Simulation summary

[SevenNet-0 (machine-learned potential)] trigonal GaInSc2O6 (space group P-3m1, no. 164), (0001) in-plane biaxial strain of -2%: volume = 12.3 Å³/atom
[DFT-PBE] orthorhombic ordered Ge0.875Si0.125 (space group Pmm2, no. 25), (100) in-plane biaxial strain of +1.5%: volume = 24.2 Å³/atom
[PET-MAD-S 1.6 (machine-learned potential)] orthorhombic ZrGe2SiO8 (space group Immm, no. 71): volume = 9.9 Å³/atom
[DFT (r2SCAN)] PdSn4 (space group Ccce): volume = 24.2 Å³/atom [experiment: volume = 23.55 Å³/atom (diffraction)]
[PET-MAD-S 1.6 (machine-learned potential)] monoclinic ordered In0.25Al0.75P (space group Pm, no. 6), pressurized to 1 GPa: volume = 21.5 Å³/atom
[DFT-PBEsol] δ′-Ti2N (space group I41/amd, no. 141), (001) in-plane biaxial strain of -1.6%: volume = 12.0 Å³/atom [experiment: unstrained Ti2N (I41/amd): volume = 12.58 Å³/atom (diffraction)]
[PBE+D3(BJ)] monoclinic ordered Ta0.25Nb0.75S2 (space group P2/m, no. 10), (001) in-plane biaxial strain of +2%: volume = 19.5 Å³/atom
[DFT-PBEsol] orthorhombic Al2GaLa2As (space group Imm2, no. 44), (001) in-plane biaxial strain of +0.8%: volume = 23.3 Å³/atom
[DFT-PBEsol] Al2AsP (space group R3m), +1.5% biaxial strain in the (11-20) plane: volume = 22.1 Å³/atom
[DFT-PBEsol] Ta4WMo3N8 (space group C2/m), +2.25% biaxial strain in the (010) plane: volume = 10.5 Å³/atom
[MS2] wurtzite ZnSe, (0001) in-plane biaxial strain of +1.5%: volume = 23.1 Å³/atom [experiment: unstrained ZnSe (P63mc): volume = 22.39 Å³/atom (diffraction)]
[DFT-PBEsol] cubic SrVO3 (space group Pm-3m), spins alternating (110) planes: volume = 11.1 Å³/atom [experiment: SrVO3 (Pm-3m): volume = 11.35 Å³/atom (diffraction)]